DFT results

Q: What does r2SCAN meta-GGA give for potassium aluminate (#194) (remark: without LO-TO splitting)?
A: The ω_max(Γ) is 792 cm⁻¹.

Task: estimate the N12 result for GaIn₄As₃Sb₂ (#160) (under 3 GPa) (remark: without LO-TO splitting).
Answer: ω_max(Γ) 231 cm⁻¹

Task: estimate the r2SCAN meta-GGA result for Ru₄La₄Si₃Ge (#107) (under 0.5 GPa) (remark: without LO-TO splitting).
Answer: ω_max(Γ) 354 cm⁻¹

Q: What does DFT (PBEsol) give for lanthanum sesquisulfide (#15) (remark: without LO-TO splitting)?
A: The ω_max(Γ) is 288 cm⁻¹.

Q: What does HSE06 hybrid DFT give for InAl3As2P2 (P3m1) (remark: without LO-TO splitting)?
A: The ω_max(Γ) is 454 cm⁻¹.

Task: estimate the DFT (PBEsol) result for MgLa (#63) (remark: without LO-TO splitting).
Answer: ω_max(Γ) 246 cm⁻¹

Task: estimate the r2SCAN meta-GGA result for Cr4PdGaS8 (F-43m) (remark: without LO-TO splitting).
Answer: ω_max(Γ) 394 cm⁻¹

Task: estimate the r2SCAN+D3(BJ) result for ScSb₃Se₆ (#160) (remark: without LO-TO splitting).
Answer: ω_max(Γ) 270 cm⁻¹

Task: estimate the PET-OMat-S (machine-learned potential) result for hR24-tungsten triboride (remark: without LO-TO splitting).
Answer: ω_max(Γ) 987 cm⁻¹

Q: What does r2SCAN meta-GGA give for AgLuFr₂Br₆ (#225) (ε_[110] = +1.5%, uniaxial) (remark: without LO-TO splitting)?
A: The ω_max(Γ) is 182 cm⁻¹.

Q: What does r2SCAN meta-GGA give for InGa3AsBi3 (Amm2) (+1% biaxial strain in the (001) plane) (remark: without LO-TO splitting)?
A: The ω_max(Γ) is 210 cm⁻¹.

Task: estimate the HSE06+D3 result for LaBrI₂ (#63) (+3% biaxial strain parallel to (010), zero out-of-plane strain) (remark: without LO-TO splitting).
Answer: ω_max(Γ) 158 cm⁻¹

Q: What does DFT (PBEsol) give for In₂NiZr₃ (#164) (remark: without LO-TO splitting)?
A: The ω_max(Γ) is 220 cm⁻¹.

Task: estimate the HSE06 hybrid DFT result for Si₅C (#156) (+1.6% biaxial strain parallel to (0001), zero out-of-plane strain) (remark: without LO-TO splitting).
Answer: ω_max(Γ) 747 cm⁻¹

Q: What does PET-OMat-S (machine-learned potential) give for Au₄Cr (#87) (remark: not the ground state; without LO-TO splitting)?
A: The ω_max(Γ) is 169 cm⁻¹.

Q: What does DFT (PBEsol) give for Zr2WIn (P4/mmm) (remark: without LO-TO splitting)?
A: The ω_max(Γ) is 219 cm⁻¹.

Task: estimate the DFT (PBEsol) result for Nb₄Ta₃ (#139) ((110) in-plane biaxial strain of +0.75%) (remark: without LO-TO splitting).
Answer: ω_max(Γ) 205 cm⁻¹

Q: What does MACE-MPA-0 (machine-learned potential) give for Sn₄Pd (#68) (remark: without LO-TO splitting)?
A: The ω_max(Γ) is 142 cm⁻¹.

Q: What does HSE06 hybrid DFT give for post-perovskite magnesium metasilicate (sheared by +2.25% between the [010] and [100] axes) (remark: without LO-TO splitting)?
A: The ω_max(Γ) is 838 cm⁻¹.
When unstrained MgSiO3 (R-3) is measured, the highest zone-centre phonon is 802 cm⁻¹ (powder, 293 K, Raman spectroscopy).

Q: What does r2SCAN meta-GGA give for ZnSr₂O₂Br₂ (#12) ((100) in-plane biaxial strain of +0.5%) (remark: without LO-TO splitting)?
A: The ω_max(Γ) is 697 cm⁻¹.

Q: What does EAM (force field) give for TaAu5 (C2/m) (+3% biaxial strain in the (001) plane) (remark: doubtful: it relaxed to a cell whose proportions differ from the given one's by over 8%; without LO-TO splitting)?
A: The ω_max(Γ) is 127 cm⁻¹.

Q: What does r2SCAN meta-GGA give for ZnBeMgSe₃ (#156) (remark: without LO-TO splitting)?
A: The ω_max(Γ) is 517 cm⁻¹.

Q: What does PET-MAD-S 1.6 (machine-learned potential) give for Lu₃YC₂F₄ (#8) (remark: without LO-TO splitting)?
A: The ω_max(Γ) is 596 cm⁻¹.

Q: What does MACE-MPA-0 (machine-learned potential) give for RuWTa₄ (#123) (remark: without LO-TO splitting)?
A: The ω_max(Γ) is 185 cm⁻¹.